Computed values

| Crystal | Space group | Case | Functional | Remark | Theoretical band gap Eg [eV] | lab value |
|---|---|---|---|---|---|---|
| LaMoO5 | P21/c | - | r2SCAN meta-GGA | - | 2.61 | - |
| geikielite (MgTiO3) | R-3 | start: r²SCAN | GW (G₀W₀@r2SCAN) | - | 5.92 | band gap = 3.7 eV (geikielite) |
| CaTe2O5 | P21/c | - | an optimally tuned hybrid with spin-orbit coupling | - | 5.70 | - |
| TcIr2 | Cmcm | - | r2SCAN meta-GGA | - | 0.00 | - |
| Sb8S3 | R-3m | - | HSE06 hybrid DFT | - | 0.00 | - |
| IrAsSe | P213 | - | DD-r2SCANH with spin-orbit coupling | - | 1.90 | - |
| Mg15HgGa8P8N32 | P1 | - | r2SCANh | - | 3.60 | - |
| CaNb2O4 | Pmma | - | HSE06 hybrid DFT | - | 1.96 | - |
| ordered GeSe0.25S0.75 | P-1 | - | DD-RSH-CAM with spin-orbit coupling | - | 1.59 | - |
| Ba3RhZn3 | Cmcm | - | r2SCAN meta-GGA | - | 0.00 | - |
| Sc4S3 | Cmmm | - | r2SCAN meta-GGA | - | 0.00 | - |
| ilmenite-type MgSnO3 | R-3 | - | an optimally tuned hybrid with spin-orbit coupling | - | 5.59 | MgSnO3 (phase not stated): optical gap = 3.38 eV (film, direct allowed, spray-deposited from 1:1 Mg:Sn solution, annealed at 500 C, Tauc plot) |
| AlPO4 | P21 | - | HSE06 hybrid DFT | - | 7.44 | AlPO4 (phase not stated): optical gap = 8.1 eV |
| Na2MnO2 | C2/c | - | HSE06 hybrid DFT | - | 2.26 | - |
| cubic ScF3 | - | no spin | r2SCAN+rVV10 | - | 7.02 | - |
| Tl2Ca3Cl8 | C2/m | - | HSE06 hybrid DFT | - | 5.69 | - |
| Gd7GaMo12O48 | Cm | - | HSE06 hybrid DFT | - | 5.01 | - |
| Sc4TaN5 | I4/m | - | r2SCAN meta-GGA | - | 0.00 | - |
| KZnInSe3 | Cmcm | - | HSE06 hybrid DFT | - | 1.75 | - |
| Li8Fe4O11 | P1 | - | r2SCAN meta-GGA | - | 0.86 | - |
| BeSiSb2 | I-42d | - | r2SCAN+rVV10 | - | 0.58 | - |
| GaIrO4 | Cmmm | - | r2SCAN meta-GGA | without spin-orbit coupling | 0.00 | - |
| K2SmF5 | Pnma | - | HSE06 hybrid DFT | 4f levels left out | 9.07 | - |
| AgCuAl2S4 | I-42m | - | HSE06 hybrid DFT | - | 2.58 | - |
| Al4GeO8 | C2/m | - | DD-RSH-CAM with spin-orbit coupling | - | 8.14 | - |
| tetragonal PbTiO3 | - | - | DD-r2SCANH with spin-orbit coupling | - | 3.39 | - |
| LaGaOS2 | Pbcm | - | DD-r2SCANH with spin-orbit coupling | - | 3.43 | band gap = 3.0 eV (diffuse reflectance) |
| orthorhombic LaLuO3 | - | - | DD-r2SCANH with spin-orbit coupling | - | 7.29 | optical gap = 5.6 eV (at an unstated temperature, on a single crystal) |
| Tm4SnSe3 | I4/mmm | - | HSE06 hybrid DFT | 4f levels left out | 0.00 | - |
| BiGe4Te5 | Immm | - | r2SCAN+rVV10 | - | 0.00 | - |
| Mg3Pt5 | Cmmm | - | r2SCAN meta-GGA | - | 0.00 | - |
| MgSb2O6 | Pbcn | - | r2SCAN meta-GGA | - | 1.49 | MgSb2O6 (P42/mnm): optical gap = 4.05 eV (the middle of three measurements from 3.86 to 4.3 eV, at an unstated temperature) |